Task: estimate the MACE-MPA-0 (machine-learned potential) result for B1 lanthanum nitride (6 GPa).
Answer: atomic volume 17.8 Å^3/atom
Measurements on LaN (Fm-3m) at ambient pressure find a volume of 18.30 Å³/atom (diffraction).

Q: What does r2SCAN meta-GGA give for hexagonal strontium gold arsenide (SrAuAs) (space group P-6m2, #187)?
A: The atomic volume is 25.0 Å^3/atom.

Q: What does r2SCAN meta-GGA give for rhombohedral Hg2Mg5S4Se3 (space group R3m, #160) ((11-20) plane strained biaxially by +4.5%)?
A: The atomic volume is 26.3 Å^3/atom.

Q: What does optB86b-vdW give for orthorhombic intermetallic Zr2Co2Li (space group Immm, #71) (uniaxially strained by -3% along [010])?
A: The atomic volume is 15.2 Å^3/atom.

Q: What does HSE06 hybrid DFT give for B19 TiPd (uniaxially strained by -1.2% along [100])?
A: The atomic volume is 15.3 Å^3/atom.
Measurements on unstrained TiPd (Pm-3m) find a volume of 16.08 Å³/atom (diffraction).

Task: estimate the r2SCAN meta-GGA result for CsCuZnSe2 (space group Cmme).
Answer: atomic volume 27.7 Å^3/atom

Task: estimate the LAK result for TaNbN2 (space group P3m1).
Answer: atomic volume 13.4 Å^3/atom

Q: What does PBEsol+D3 give for Mg2CdZnO4 (space group Pm)?
A: The atomic volume is 12.9 Å^3/atom.

Task: estimate the r2SCAN meta-GGA result for Ag5Au2 (space group I4/mmm) (-1% biaxial strain in the (100) plane).
Answer: atomic volume 17.2 Å^3/atom

Task: estimate the DFT (PBEsol) result for monoclinic ordered Sn0.5Si2.5N4 (space group Pm, #6).
Answer: atomic volume 11.3 Å^3/atom

Task: estimate the r²SCAN+rVV10 result for triclinic C16H48Ge4Al2P2 (space group P-1, #2).
Answer: atomic volume 9.9 Å^3/atom

Q: What does MACE-MPA-0 (machine-learned potential) give for tetragonal intermetallic IrCu3Al4 (space group P4/mmm, #123)?
A: The atomic volume is 13.3 Å^3/atom.

Q: What does rVV10 give for monoclinic cobalt platinum bromide (CoPtBr6) (space group C2/m, #12) (antiferromagnetic order between adjacent (110) planes)?
A: The atomic volume is 28.1 Å^3/atom.

Q: What does HSE06 hybrid DFT give for trigonal potassium magnesium cobalt hydride (K2MgCoH6) (space group P-3m1, #164) (7.5 GPa)?
A: The atomic volume is 11.3 Å^3/atom.

Q: What does BEEF-vdW give for SrAlO3 (space group Pm-3m)?
A: The atomic volume is 11.4 Å^3/atom.

Task: estimate the HSE06+D3 result for rhombohedral bismuth selenide (uniaxially strained by -1.5% along [1-100]).
Answer: atomic volume 28.9 Å^3/atom
Experiment gives unstrained Bi2Se3 (R-3m) a volume of 28.38 Å³/atom (diffraction).

Task: estimate the SevenNet-l3i5+D3(BJ) (machine-learned potential) result for tetragonal magnesium gold fluoride (MgAu2F12) (space group P-4m2, #115) (remark: doubtful: it relaxed to a cell whose proportions differ from the given one's by over 8%).
Answer: atomic volume 16.9 Å^3/atom

Task: estimate the r2SCAN meta-GGA result for hexagonal gold tin antimonide (Au2SnSb) (space group P-6m2, #187).
Answer: atomic volume 23.5 Å^3/atom

Q: What does SevenNet-l3i5 (machine-learned potential) give for cubic intermetallic NbCoCu4 (space group F-43m, #216) ((001) plane strained biaxially by +1.5%)?
A: The atomic volume is 12.8 Å^3/atom.

Task: estimate the PET-MAD-S 1.6 (machine-learned potential) result for orthorhombic indium sulfide (In3S4) (space group Cmmm, #65) (uniaxially strained by -1% along [010]).
Answer: atomic volume 22.6 Å^3/atom
Measurements on unstrained In3S4 (Fd-3m) find a volume of 22.02 Å³/atom (diffraction).

Task: estimate the PET-OMAD-S (machine-learned potential) result for hexagonal cesium zinc phosphide (CsZnP) (space group P-6m2, #187) (uniaxially strained by -0.8% along [1-100]).
Answer: atomic volume 27.1 Å^3/atom

Q: What does r2SCAN meta-GGA give for tetragonal intermetallic LaZnGa3 (space group I-4m2, #119)?
A: The atomic volume is 19.8 Å^3/atom.

Task: estimate the HSE06 hybrid DFT result for Sr2Au6Sn (space group C2/m).
Answer: atomic volume 23.2 Å^3/atom

Task: estimate the PET-OMat-S (machine-learned potential) result for tetragonal scandium iridium silicide (ScIrSi3) (space group I4mm, #107).
Answer: atomic volume 16.4 Å^3/atom

Q: What does SOGGA give for rhombohedral cobalt palladium platinum telluride (CoPd2PtTe6) (space group R-3, #148) (2 GPa)?
A: The atomic volume is 21.4 Å^3/atom.

Q: What does r2SCAN meta-GGA give for trigonal RbCaSbBr6 (space group P312, #149)?
A: The atomic volume is 39.4 Å^3/atom.

Q: What does DFT (PBEsol) give for hexagonal TiO2 (titanium dioxide) (space group P6222, #180) (relaxed from P3221)?
A: The atomic volume is 19.7 Å^3/atom.
When TiO2 (P42/mnm) is measured, the volume is 10.40 Å³/atom (diffraction).

Task: estimate the DFT (PBEsol) result for AgZnNbO4 (space group I-4).
Answer: atomic volume 16.1 Å^3/atom

Task: estimate the DFT (PBEsol) result for trigonal tantalum nickel phosphide (TaNi2P2) (space group P-3m1, #164).
Answer: atomic volume 13.2 Å^3/atom

Q: What does DFT (PBEsol) give for monoclinic nickel tungsten selenide (NiWSe4) (space group P2/c, #13)?
A: The atomic volume is 18.5 Å^3/atom.

Q: What does DFT (PBEsol) give for rock-salt CdTe (space group Fm-3m) (-1.5% biaxial strain in the (110) plane)?
A: The atomic volume is 26.7 Å^3/atom.
Measurements on unstrained CdTe (F-43m) find a volume of 34.01 Å³/atom (diffraction).

Q: What does r2SCAN meta-GGA give for tetragonal yttrium niobium vanadium oxide (Y2NbVO8) (space group I-4m2, #119) ((110) plane strained biaxially by +0.5%)?
A: The atomic volume is 14.0 Å^3/atom.